Simulation summary

* BaCuAlGe2 (I-4m2): r²SCAN formation energy -0.39 eV/atom
* LaYAgIn (F-43m): r²SCAN DOS at the Fermi level 0.77 per eV per atom
* MgZr2C (P63/mmc): r²SCAN formation energy -0.53 eV/atom
* NaMg2TiF8 (Cmmm): r2SCAN+U hull distance 34 meV atom⁻¹, crystal density 3.16 g/cm3
* TlWBr3Cl3 (Cm): r2SCAN+U+rVV10 effective mass of electrons 1.50 m_e
* C7H5F2NO (P21/c): r2SCAN+rVV10 volume 9.8 Å3/atom
* Rh12GaB6 (Im-3): r²SCAN average volume of rhodium atoms by Bader partitioning 14.2 Å^3, average volume of gallium atoms by Bader partitioning 11.5 Å^3, average volume of boron atoms by Bader partitioning 6.0 Å^3
* CeNiGe (P63/mmc): r²SCAN per-atom electron population of the occupied Ge(4s) states 1.3, occupied Ge 4s band centre relative to the VBM -8.56 eV, per-atom electron population of the occupied Ge(4p) states 3.0, occupied Ge 4p band centre relative to the VBM -2.34 eV
* Pb3P2S8 (P213): r²SCAN r²SCAN bandgap excluding SOC 2.51 eV [experimental value: band gap 2.4 eV (cubic acentric Pb3P2S8, powder, 300 K, UV-Vis diffuse reflectance)]
* CsNiPdF5 (Imma): r2SCAN+U m_h* along a 0.49 m_e, c-axis hole effective mass 13 m_e, hole effective mass along the b axis 20 m_e
* Na4USe5 (I4/m): r2SCAN+rVV10 DOS effective mass m_d* of the conduction band 34 m_e, CB effective density of states at 300 K 5.1e+21 cm^-3, E_CB2 − E_CB1 0.06 eV, effective mass of holes 4.2 m_e, hole density-of-states effective mass 7.4 m_e, effective valence band density of states (300 K) 5.1e+20 cm^-3
* BaEuZn2O2Se2 (P3m1): HSE06 calculated min. direct gap 1.06 eV
* La4Ir2Sn3Ge2 (C2/m): r²SCAN per-atom electron population of the occupied Ge(4p) states 2.7, mean energy of the filled germanium 4p states measured from the Fermi level -2.90 eV
* Bi2MnTiO6 (Pm): r2SCAN+U hull distance 37 meV atom⁻¹, crystal density 7.08 g/cm3, ΔE_f with SOC -1.984 eV/atom
* HfZrGe4 (Amm2): r²SCAN DOS at the Fermi level 0.27 per eV per atom
* tugtupite (Na4BeAlSi4O12Cl): r²SCAN effective mass of electrons 0.52 m_e
* CrHfN (P4/nmm): r²SCAN Re ε_r at 633 nm wavelength 7.1, ε_2 at 633 nm 18
* Rb3La3PuSe8 (R-3m): r2SCAN+rVV10 size of the spin moment per plutonium atom with spin-orbit interaction included 3.98 μB
* Sr2CaPt7Al2 (R-3m): r²SCAN average volume of strontium atoms by Bader partitioning 17.3 Å^3, average volume of calcium atoms by Bader partitioning 13.5 Å^3, average volume of platinum atoms by Bader partitioning 24.0 Å^3, average volume of aluminum atoms by Bader partitioning 5.5 Å^3
* Ba3SiO (Imma): r2SCAN + SOC magnitude of the valence-band spin splitting 0.00 meV, valence-band spin-splitting constant 0.00 eV Å, SOC-induced conduction-band spin splitting 0.00 meV, coefficient α of the linear-in-k spin splitting in the conduction band 0.00 eV Å
* Ba2CaBi2 (Ibam): r2SCAN+rVV10 abs(C_Q) for Ca 1.44 MHz, Ca NQR frequency ν_NQR (highest line) 0.308 MHz, zz component of the Bi electric-field-gradient tensor in its principal axis system 8.36 ×10²¹ V/m², Bi-site field-gradient asymmetry parameter 0.81, abs(C_Q) for Bi 85.3 MHz, Bi NQR frequency ν_NQR (highest line) 13.4 MHz
* YNb2Ga4 (I4/mmm): r²SCAN partial DOS of Y 4d states at E_F per eV and Y atom 0.41, partial DOS of Nb 4d states at E_F per eV and Nb atom 0.79, partial DOS of Ga 4s states at E_F per eV and Ga atom 0.012, partial DOS of Ga 4p states at E_F per eV and Ga atom 0.12
* Sc4TiN4 (I4/m): r²SCAN ω_p 3.07 eV, √⟨v_F²⟩ 3.80 ×10⁵ m/s, product of electrical resistivity ρ and carrier mean free path λ 22.3 ×10⁻¹⁶ Ω m², minimum unscreened plasma frequency 2.28 eV, ω_p,max 3.40 eV, electrical resistivity times electron mean free path (ρ·λ) for transport along the best axis 20.1 ×10⁻¹⁶ Ω m²
* NaSb2 (C2/m): r2SCAN+rVV10 effective mass of electrons 0.16 m_e